crystal & symmetry & case & theory & remark & result & experiment \\
\hline
Ir4P4Te3S & R3 & - & HSE06 hybrid DFT & - & theoretical energy gap 1.66 eV & - \\
AgAlSnS4 & I-4 & -0.8% biaxial strain in the (001) plane & r2SCAN meta-GGA & - & static dielectric constant κ 8.4 & - \\
NaNbO2 & P6_3/mmc & - & WC & - & volume per atom 11.1 Å³ per atom & volume 11.01 Å³/atom (diffraction) \\
ZnAl4As4Se & R3m & - & LAK & doubtful: it includes the strain energy of another functional's geometry & ΔH_f -0.64 eV per atom & - \\